| compound | symmetry | case | lab value | functional | remark | result |
|---|---|---|---|---|---|---|
| AlCo₅ | P4/mmm | - | - | GGA-PBEsol | - | electronic DOS in a window of about ±0.2 eV centered on the Fermi energy 1.191 states/eV per atom; DOS spin polarization near EF -70.10 %; maximum atom-resolved spin moment 1.790 μ_B |
| MoCu5 | Cmmm | - | - | EAM (force field) | doubtful: it relaxed to a cell whose proportions differ from the given one's by over 8% | bulk modulus B0 133 GPa |
| Fe₂SiTi | Fm-3m | - | Fe2SiTi (full Heusler L2_1, Fm-3m): band gap = 0.4 eV (film, 300 K, optical absorption) | OFR2 | - | calculated energy band gap 0.6 eV |
| C₆Nb₂Si₃W | P3m1 | - | - | r²SCAN | - | cell volume per atom 12 Å³/atom |
| Pb2SnSiAs4 | I-42m | - | - | GGA-PBEsol | - | cell volume per atom 30 Å³/atom |
| Ag₂BrI₃Pt | Amm2 | - | - | r²SCAN | without LO-TO splitting | top zone-centre optical mode 226 cm-1 |
| F₆SnSr | R-3 | - | - | GGA-PBEsol | - | ΔHf -3.1 eV/atom |
| Ag₂Cu₂Ir₃ | I4mm | - | - | LDA | doubtful: it includes the strain energy of another functional's geometry | ΔHf 0.2 eV/atom |
| Al₂C₂MoNb₃ | P3m1 | - | - | r²SCAN | - | ΔHf -0.5 eV/atom |
| BCdH₅ | C2/c | - | - | GGA-PBEsol | - | electron effective mass 0.54 m_0 |
| Al₃Ba₃Ge₂SiZn₆ | C2 | - | - | GGA-PBEsol | - | cell volume per atom 21 Å³/atom |
| Hf₂P₂PdRu | P-4m2 | - | - | GGA-PBEsol | - | ΔHf -0.8 eV/atom |
| Al₄Co₃Pt | P4/mmm | - | - | LDA | - | calculated energy band gap 0.0 eV |
| RbCoF3 | P4/mmm | - | RbCoF3 (phase not stated): ordered moment = 3 μB (for Co, 4.2 K) | optB86b-vdW | - | electronic DOS in a window of about ±0.4 eV centered on the Fermi energy 0.717 states/eV per atom; maximum atom-resolved spin moment 2.646 μ_B |
| Ta₂V₃W | R-3m | ε_biax = +1% in the (11-20) plane | - | LDA | - | strain energy Es 3.048 meV per atom; average in-plane stress (tensile positive) 3.252 GPa |
| chromium monotelluride (CrTe) | I-4m2 | - | CrTe (NiAs type, P63/mmc): ordered moment = 2.45 μB (for Cr) | HSE06 | not the ground state | maximum atom-resolved spin moment 3.777 μ_B |